orthorhombic perovskite LaGaO₃, Sr-on-La substitution, 1 in 8
functional: r2SCAN
computed largest Eg near the Fermi energy: 4.284 eV
computed E_LUMO − E_HOMO: 0.000 eV
observed: undoped LaGaO3 (orthorhombic perovskite, Pnma): band gap 4.4 eV

In₂AlPAs₂ (I-4m2), Te-on-As substitution, 25% Te
functional: SCAN
computed largest Eg near the Fermi energy: 0.557 eV
computed E_LUMO − E_HOMO: 0.000 eV

CsLa₂CuSe₄ (Cmcm), neutral vacant La site, 32-atom cell
functional: PBEsol
remark: doubtful: the moment doesn't fit the electron count, so bands are partly filled on this k-mesh
computed largest Eg near the Fermi energy: 0.767 eV
computed E_LUMO − E_HOMO: 0.000 eV

rock-salt KBr (Fm-3m), neutral vacant Br site, 54-atom cell
functional: HSE06
computed largest Eg near the Fermi energy: 4.329 eV
computed E_LUMO − E_HOMO: 0.775 eV
net magnetic moment of the simulation cell (spin only): 1 μ_B
largest atomic spin magnetic moment: 0.008 μ_B
observed: undoped KBr (Fm-3m): band gap 7.6 eV

Ba₃Hf₂ZrO₉ (P-3m1), S-on-O substitution (next to 1 Hf and 1 Zr), 1 in 18
functional: HSE06
computed largest Eg near the Fermi energy: 3.539 eV
computed E_LUMO − E_HOMO: 3.539 eV

Na2SrSnCl6 (R3), Ca substituting for Na (site 1 of 2), 1 in 8
functional: B1WC
remark: doubtful: the run may have ended in a false, metastable or unconverged electronic or spin state
computed largest Eg near the Fermi energy: 3.282 eV
computed E_LUMO − E_HOMO: 1.112 eV
largest atomic spin magnetic moment: 0.131 μ_B

Cd₂HgTe₃ (C2), neutral antisite Hg on the Te sublattice (3-fold site), 24-atom cell
functional: HSE06
computed largest Eg near the Fermi energy: 0.726 eV
computed E_LUMO − E_HOMO: 0.726 eV

Na₂CdSnS₄ (I-4), Sr-on-Na substitution (site 2 of 2), 1 in 8
functional: r2SCAN0
remark: doubtful: the moment doesn't fit the electron count, so bands are partly filled on this k-mesh
computed largest Eg near the Fermi energy: 3.005 eV
computed E_LUMO − E_HOMO: 0.000 eV
net magnetic moment of the simulation cell (spin only): 0.750 μ_B
largest atomic spin magnetic moment: 0.070 μ_B

Mg₂MnO₃ (C2/m), In-on-Mg substitution, 1 in 8
functional: HSE06
remark: doubtful: the moment doesn't fit the electron count, so bands are partly filled on this k-mesh
computed largest Eg near the Fermi energy: 2.404 eV
computed E_LUMO − E_HOMO: 0.000 eV
net magnetic moment of the simulation cell (spin only): 0.666 μ_B
largest atomic spin magnetic moment: 4.557 μ_B

CaAl₂B₂O₇ (R32), Ga-on-Al substitution, 1 in 8
functional: HISS
computed largest Eg near the Fermi energy: 7.340 eV
computed E_LUMO − E_HOMO: 7.340 eV

Sc₃AlO₆ (R-3), S-on-O substitution (site 2 of 2), 1 in 24
functional: HSE06
computed largest Eg near the Fermi energy: 5.157 eV
computed E_LUMO − E_HOMO: 5.157 eV

NaAg3S2 (Fd-3m)
functional: HSE06
computed largest Eg near the Fermi energy: 1.820 eV
computed E_LUMO − E_HOMO: 1.820 eV

Mg2BiPO6 (Cmcm)
functional: AK13
computed largest Eg near the Fermi energy: 4.915 eV
computed E_LUMO − E_HOMO: 4.915 eV

Al₆C₃N₂ (R-3m), In-on-Al substitution (next to 1 N), 4.17% In
functional: HSE06
computed largest Eg near the Fermi energy: 0.625 eV
computed E_LUMO − E_HOMO: 0.625 eV

SiWO₅ (C2/c), vanadium-on-Si substitution, 1 in 4
functional: PBEsol
computed largest Eg near the Fermi energy: 2.237 eV
computed E_LUMO − E_HOMO: 0.000 eV

Ga8N7P (Cm), neutral Ga vacancy (site 5 of 6), 32-atom cell
functional: r2SCAN
remark: doubtful: the moment doesn't fit the electron count, so bands are partly filled on this k-mesh
computed largest Eg near the Fermi energy: 0.539 eV
computed E_LUMO − E_HOMO: 0.000 eV

ZrI₄ (C2/c), neutral vacant I site (site 3 of 4), 40-atom cell
functional: rVV10
computed largest Eg near the Fermi energy: 1.241 eV
computed E_LUMO − E_HOMO: 0.200 eV

KNaSr₂Cl₆ (R3)
functional: AM05
computed largest Eg near the Fermi energy: 5.558 eV
computed E_LUMO − E_HOMO: 5.558 eV

Mg₆CdZnO₈ (C2/m), N-on-O substitution (site 3 of 4), 6.25% N
functional: HSE06
computed largest Eg near the Fermi energy: 1.587 eV
computed E_LUMO − E_HOMO: 1.209 eV
net magnetic moment of the simulation cell (spin only): 1 μ_B
largest atomic spin magnetic moment: 0.650 μ_B

Sc₂GaAl₂N₅ (Imm2)
functional: RS-DDH
computed largest Eg near the Fermi energy: 3.838 eV
computed E_LUMO − E_HOMO: 3.838 eV

Sb₄SeTe₅ (R3m)
functional: LDA (VWN)
computed largest Eg near the Fermi energy: 0.205 eV
computed E_LUMO − E_HOMO: 0.205 eV

Sn4GeS4Se6 (P3m1)
functional: HSE06+D3(BJ)
computed largest Eg near the Fermi energy: 0.648 eV
computed E_LUMO − E_HOMO: 0.648 eV

Ag₃AuS₂ (C2/c)
functional: PBEsol
computed largest Eg near the Fermi energy: 0.239 eV
computed E_LUMO − E_HOMO: 0.239 eV

Zn₄SSe₂Te (I-4), neutral antisite Zn on the S sublattice, 32-atom cell
functional: SCAN+rVV10
remark: doubtful: the moment doesn't fit the electron count, so bands are partly filled on this k-mesh
computed largest Eg near the Fermi energy: 0.951 eV
computed E_LUMO − E_HOMO: 0.000 eV

Mg₂CrCo₃S₈ (R-3m), neutral antisite Cr on the Co sublattice, 28-atom cell
functional: HSE06
remark: not the ground state
computed largest Eg near the Fermi energy: 1.843 eV
computed E_LUMO − E_HOMO: 1.843 eV
net magnetic moment of the simulation cell (spin only): 9 μ_B
largest atomic spin magnetic moment: 2.922 μ_B

CsRbTe (F-43m), neutral Te vacancy, 24-atom cell
functional: r2SCAN+D3(BJ)-ATM
computed largest Eg near the Fermi energy: 1.656 eV
computed E_LUMO − E_HOMO: 0.563 eV

Bi₂Sb₄Se₄Te₅ (P1), P-on-Sb substitution (site 3 of 4), 1 in 8
functional: HSE06+D3(BJ)
computed largest Eg near the Fermi energy: 0.252 eV
computed E_LUMO − E_HOMO: 0.252 eV

Zn₇S₆Se (R3m)
functional: HSE06
computed largest Eg near the Fermi energy: 2.797 eV
computed E_LUMO − E_HOMO: 2.797 eV

In₄P₃As (Pmm2), neutral vacant In site (next to 2 As and 2 P), 32-atom cell
functional: HSE06
computed largest Eg near the Fermi energy: 0.814 eV
computed E_LUMO − E_HOMO: 0.000 eV

MgGeP₂ (P-4m2)
functional: HSE06
computed largest Eg near the Fermi energy: 1.065 eV
computed E_LUMO − E_HOMO: 1.065 eV
observed: MgGeP2 (sphalerite, F-43m): band gap 2.0 eV

double perovskite Ba₂ScSbO₆, Bi-on-Sb substitution, 1 in 4
functional: evGW@r2SCAN
computed largest Eg near the Fermi energy: 4.604 eV
computed E_LUMO − E_HOMO: 4.604 eV
observed: undoped Ba2ScSbO6 (Fm-3m): band gap 4.2 eV (powder, diffuse reflectance)

alpha-B (R-3m)
functional: r2SCAN+rVV10
computed largest Eg near the Fermi energy: 1.574 eV
computed E_LUMO − E_HOMO: 1.574 eV
observed: B (phase not stated): band gap 1.5 eV (0 K)